DFT results

Task: estimate the M06-SX result for ZnCN₂ (zinc carbodiimide) (space group I-4m2).
Answer: calculated band-gap energy 4.4 eV
Experiment gives ZnCN2 (I-42d) a band gap of 4.32 eV (indirect gap).

Q: What does LDA give for B3 aluminium antimonide (-3% uniaxial strain parallel to [111])?
A: The strain energy Es is 7.696 meV per atom and the uniaxial stress σ (positive in tension) is -2.856 GPa.

Q: What does PBEsol give for CuScY (space group I4mm) (remark: doubtful)?
A: The electron-phonon resistivity at 300 K is 125 μΩ-cm.

Q: What does r2SCAN+D3(BJ)+SOC give for Sc₃As₂ (space group R-3m)?
A: The DOS within ~0.2 eV of EF is 0.787 states/eV per atom.

Q: What does rVV10 give for Mo2S3Te (space group Pm)?
A: The formation enthalpy is -0.8 eV atom⁻¹.

Q: What does PET-OMat-S (machine-learned potential) give for GaRh₂Ge (space group Fm-3m)?
A: The formation enthalpy is -0.5 eV atom⁻¹.

Task: estimate the r2SCAN+D3(BJ)-ATM result for InBiLaS₄Cl (space group Cm).
Answer: me* 0.49 m_0

Q: What does PET-OMat-S (machine-learned potential) give for LaPdZn2Si (space group Imm2)?
A: The formation enthalpy is -0.6 eV atom⁻¹.

Q: What does r2SCAN give for MgZrIrNi (space group F-43m)?
A: The lowest ω_opt(Γ) (< 0 if imaginary) is 135.6 cm-1.

Q: What does PBEsol give for Mg₂CaP₂ (space group P-3m1) (remark: without LO-TO splitting)?
A: The highest-frequency Γ mode without LO–TO splitting is 326 cm-1.

Q: What does PBEsol give for CdBeSSe (space group R3m)?
A: The bulk modulus B0 is 63 GPa.

Q: What does QSGW give for Zn₂BeMgO₄ (space group I-42m)?
A: The calculated minimum vertical band gap is 5.718 eV.

Q: What does optB88-vdW give for ZrYAs₂ (space group R-3m) (constrained to the YZrP₂ lattice) (remark: without LO-TO splitting)?
A: The highest-frequency Γ mode without LO–TO splitting is 267 cm-1.

Q: What does PET-MAD-S 1.6 (machine-learned potential) give for Zn₄AgInY₆ (space group I4/mmm)?
A: The bulk modulus B0 is 63 GPa.

Task: estimate the PBEsol result for 312 MAX phase Ti₃C₂Ge (biaxially strained by +1.6% in the (0001) plane, cell otherwise fixed).
Answer: DOS within ~0.4 eV of EF 0.324 states/eV per atom, strain energy Es 8.741 meV per atom and mean biaxial stress (tension positive) 7.112 GPa

Q: What does r2SCAN give for TiRhCu (space group C2/c)?
A: The minimum first-shell distance around Rh is 2.513 Å and the largest Rh–ligand distance in the first coordination shell is 3.021 Å.